- Hg2InTaO6 (space group R-3): r2SCAN meta-GGA density 10.28 g/cm³, energy above competing phases 65 meV/atom, cohesive energy 4.51 eV/atom
- SiC: 4H-SiC with 2 Al and 1 C added, and 3 Si removed, in charge state −2, structure f1a69f: r2SCAN meta-GGA energy from the start -0.02 eV
- MgBaPF (space group P4/nmm): r2SCAN meta-GGA volume 22.2 Å³ per atom
- α-stannous sulfide (space group Pnma): r2SCAN meta-GGA volume 26.6 Å³ per atom; vs experiment: volume = 24.19 Å³/atom (diffraction)
- Al2O3: α-Al2O3 with 1 O and 1 H added, in charge state −1, structure 88977a: PBEsol energy from the start -1.26 eV
- Si: the Si(001) surface with 1 C, 2 Ge and 1 H added, structure 87b69d: PBEsol energy from the start -0.50 eV
- YOAt (space group C2/m): HSE06+D3 volume 25.6 Å³ per atom
- Rb3SbTe4 (space group R3c), interstitial H: the study of a defect (r2SCAN+rVV10, against HSE06's band edges) defect's formation energy in mid-gap, under the growth that favours it 1.24 eV
- Bi(IO3)2Cl (space group P-3): HSE06 hybrid DFT calculated band gap 3.68 eV
- silicon with beryllium and phosphorus concentrations of 10^17.3 and 10^16 cm⁻³ respectively, grown at 1100 °C under a hydrogen partial pressure of 10^−4 bar and post-annealed at 600 °C: r2SCAN log10 of the holes per cm³ 17.22, log10 of the solubility per cm³ 16.89, supersaturation 0.100 eV
- Be4KP3 (space group P4/mmm): r2SCAN+rVV10 calculated band gap 1.00 eV
- (111) Pt2Cs surface (space group Cmmm): DFT (PBE) work function 1.99 eV